Simulation summary

MnFeSi in P$\bar{3}$m1 was studied in r²SCAN, where its site magnetic moment (max.) equals 3.27 Bohr magnetons, its J$_s$ equals 0.00 T, its absolute DOS spin polarization at E$_F$ equals 0.00 % and its ferromagnetic stabilization energy relative to the lowest competing magnetic order equals -58 meV per magnetic atom.

TaMo2O6 in P42/mnm was studied in r2SCAN+rVV10, where its site magnetic moment (max.) equals 0.98 Bohr magnetons, its J$_s$ equals 0.00 T and its ferromagnetic stabilization energy relative to the lowest competing magnetic order equals -82 meV per magnetic atom.

MnInSiO$_5$ in Pnnm was studied in r2SCAN+U, where its site magnetic moment (max.) equals 3.30 Bohr magnetons, its J$_s$ equals 0.00 T and its ferromagnetic stabilization energy relative to the lowest competing magnetic order equals -43 meV per magnetic atom.

Within r2SCAN+U, CuFeV$_4$O$_{12}$ in C2 is found to have a site magnetic moment (max.) of 3.99 Bohr magnetons, a J$_s$ of 0.00 T and a ferromagnetic stabilization energy relative to the lowest competing magnetic order of -1 meV per magnetic atom.

Within r²SCAN, Co$_2$Be$_3$ in Cmcm is found to have a site magnetic moment (max.) of 1.44 Bohr magnetons, a J$_s$ of 0.00 T and an absolute DOS spin polarization at E$_F$ of 0.00 %.

Within r2SCAN+U, SrMgCr(PO$_4$)$_2$ in P$\bar{1}$ is found to have a site magnetic moment (max.) of 3.04 Bohr magnetons, a J$_s$ of 0.00 T and a ferromagnetic stabilization energy relative to the lowest competing magnetic order of -50 meV per magnetic atom.

Within r²SCAN, Sc2CoP in Amm2 is found to have a site magnetic moment (max.) of 1.21 Bohr magnetons, a J$_s$ of 0.00 T, an absolute DOS spin polarization at E$_F$ of 0.00 % and a ferromagnetic stabilization energy relative to the lowest competing magnetic order of -16 meV per magnetic atom.

AuCu3-type PuPd$_3$ was studied in r²SCAN, where its site magnetic moment (max.) equals 4.62 Bohr magnetons, its J$_s$ equals 0.00 T, its absolute DOS spin polarization at E$_F$ equals 0.00 % and its ferromagnetic stabilization energy relative to the lowest competing magnetic order equals -43 meV per magnetic atom. Experimentally, it has an ordered moment of 0.8 μB (for Pu).

VO2(M1) in P21/c was studied in r²SCAN, where its site magnetic moment (max.) equals 0.86 Bohr magnetons, its J$_s$ equals 0.40 T and its ferromagnetic stabilization energy relative to the lowest competing magnetic order equals 49 meV per magnetic atom.

Within r²SCAN, MgCr$_2$Se$_4$ in Fd$\bar{3}$m is found to have a site magnetic moment (max.) of 2.94 Bohr magnetons, a J$_s$ of 0.46 T and a ferromagnetic stabilization energy relative to the lowest competing magnetic order of 14 meV per magnetic atom.

PaSc$_2$Fe in Pnma was studied in r²SCAN (remark: the magnetic order is undecided), where its site magnetic moment (max.) equals 0.18 Bohr magnetons, its J$_s$ equals 0.11 T, its absolute DOS spin polarization at E$_F$ equals 27 % and its ferromagnetic stabilization energy relative to the lowest competing magnetic order equals 2 meV per magnetic atom.

Within r²SCAN, LaFe$_2$Al$_8$ in Pbam is found to have a site magnetic moment (max.) of 1.73 Bohr magnetons, a J$_s$ of 0.00 T, an absolute DOS spin polarization at E$_F$ of 0.00 % and a ferromagnetic stabilization energy relative to the lowest competing magnetic order of -27 meV per magnetic atom.

Within r2SCAN+U, Na$_3$TiF$_6$ in P2$_1$/c (remark: the magnetic order is undecided) is found to have a site magnetic moment (max.) of 0.72 Bohr magnetons, a J$_s$ of 0.09 T and a ferromagnetic stabilization energy relative to the lowest competing magnetic order of 0.0 meV per magnetic atom.

Within r2SCAN+U, Mg3FeSi2O8 in Pmc21 is found to have a site magnetic moment (max.) of 3.46 Bohr magnetons, a J$_s$ of 0.00 T and a ferromagnetic stabilization energy relative to the lowest competing magnetic order of -1 meV per magnetic atom.

Gd$_3$InO$_6$ in R$\bar{3}$ was studied in r²SCAN, where its site magnetic moment (max.) equals 6.84 Bohr magnetons, its J$_s$ equals 0.00 T and its ferromagnetic stabilization energy relative to the lowest competing magnetic order equals -3 meV per magnetic atom.

Within r²SCAN, ScCoRu in Imma (remark: the magnetic order is undecided) is found to have a site magnetic moment (max.) of 1.58 Bohr magnetons, a J$_s$ of 0.00 T, an absolute DOS spin polarization at E$_F$ of 0.00 % and a ferromagnetic stabilization energy relative to the lowest competing magnetic order of -3 meV per magnetic atom.

Within r²SCAN, FeCo$_7$ in Im$\bar{3}$m is found to have a site magnetic moment (max.) of 2.99 Bohr magnetons, a J$_s$ of 2.15 T, an absolute DOS spin polarization at E$_F$ of 68 % and a ferromagnetic stabilization energy relative to the lowest competing magnetic order of 187 meV per magnetic atom.

Within r²SCAN, Li$_3$RuO$_4$ in P2/c is found to have a site magnetic moment (max.) of 1.44 Bohr magnetons, a J$_s$ of 0.00 T and a ferromagnetic stabilization energy relative to the lowest competing magnetic order of -28 meV per magnetic atom.

Within r²SCAN, TiV$_2$Cr in Immm is found to have a site magnetic moment (max.) of 1.47 Bohr magnetons, a J$_s$ of 0.00 T, an absolute DOS spin polarization at E$_F$ of 0.00 % and a ferromagnetic stabilization energy relative to the lowest competing magnetic order of -25 meV per magnetic atom.

Within r2SCAN+U, GdCuO2 in R-3m is found to have a site magnetic moment (max.) of 6.86 Bohr magnetons, a J$_s$ of 0.00 T and a ferromagnetic stabilization energy relative to the lowest competing magnetic order of -4 meV per magnetic atom.

Zn$_3$ScMo$_2$O$_8$ in P$\bar{1}$ was studied in r2SCAN+U, where its site magnetic moment (max.) equals 1.70 Bohr magnetons, its J$_s$ equals 0.00 T and its ferromagnetic stabilization energy relative to the lowest competing magnetic order equals -81 meV per magnetic atom.

CaCoTi(AsO$_4$)$_3$ in R3c was studied in r2SCAN+U, where its site magnetic moment (max.) equals 3.04 Bohr magnetons, its J$_s$ equals 0.00 T and its ferromagnetic stabilization energy relative to the lowest competing magnetic order equals -35 meV per magnetic atom.

Co$_8$Ge in I4/mmm was studied in r²SCAN, where its site magnetic moment (max.) equals 1.89 Bohr magnetons, its J$_s$ equals 1.65 T, its absolute DOS spin polarization at E$_F$ equals 57 % and its ferromagnetic stabilization energy relative to the lowest competing magnetic order equals 221 meV per magnetic atom.

Within r²SCAN, Y2ZnTe in Cmcm (remark: the magnetic order is undecided) is found to have a site magnetic moment (max.) of 0.10 Bohr magnetons, a J$_s$ of 0.05 T, an absolute DOS spin polarization at E$_F$ of 15 % and a ferromagnetic stabilization energy relative to the lowest competing magnetic order of 2 meV per magnetic atom.

Within r²SCAN, Ca$_2$CuSi in R3m (remark: the magnetic order is undecided) is found to have a site magnetic moment (max.) of 0.02 Bohr magnetons, a J$_s$ of 0.03 T and an absolute DOS spin polarization at E$_F$ of 1 %.

Sc$_2$V$_3$O$_8$ in Cmc2$_1$ was studied in r²SCAN (remark: the magnetic order is undecided), where its site magnetic moment (max.) equals 1.35 Bohr magnetons, its J$_s$ equals 0.40 T and its ferromagnetic stabilization energy relative to the lowest competing magnetic order equals 1 meV per magnetic atom.

HfFeAl in Cmcm was studied in r²SCAN, where its site magnetic moment (max.) equals 2.40 Bohr magnetons, its J$_s$ equals 0.00 T, its absolute DOS spin polarization at E$_F$ equals 0.00 % and its ferromagnetic stabilization energy relative to the lowest competing magnetic order equals -12 meV per magnetic atom.

Within r²SCAN, Ca$_4$MnO$_5$ in C2/m is found to have a site magnetic moment (max.) of 4.30 Bohr magnetons, a J$_s$ of 0.00 T and a ferromagnetic stabilization energy relative to the lowest competing magnetic order of -5 meV per magnetic atom.

Within r²SCAN, MoFeB in Pnma is found to have a site magnetic moment (max.) of 2.15 Bohr magnetons, a J$_s$ of 0.00 T, an absolute DOS spin polarization at E$_F$ of 0.00 % and a ferromagnetic stabilization energy relative to the lowest competing magnetic order of -56 meV per magnetic atom.

Within r2SCAN+rVV10, V$_5$S$_8$ in C2/m is found to have a site magnetic moment (max.) of 1.74 Bohr magnetons, a J$_s$ of 0.00 T and a ferromagnetic stabilization energy relative to the lowest competing magnetic order of -6 meV per magnetic atom. In experiments on it, the ordered moment is 1.5 μB (for V, neutron diffraction).

Mg2TiO2(BO3) in Pbam was studied in r²SCAN, where its site magnetic moment (max.) equals 0.67 Bohr magnetons, its J$_s$ equals 0.00 T and its ferromagnetic stabilization energy relative to the lowest competing magnetic order equals -22 meV per magnetic atom.

Within r²SCAN, NiRh6Ga5 in Immm is found to have a site magnetic moment (max.) of 1.04 Bohr magnetons, a J$_s$ of 0.00 T, an absolute DOS spin polarization at E$_F$ of 0.00 % and a ferromagnetic stabilization energy relative to the lowest competing magnetic order of -5 meV per magnetic atom.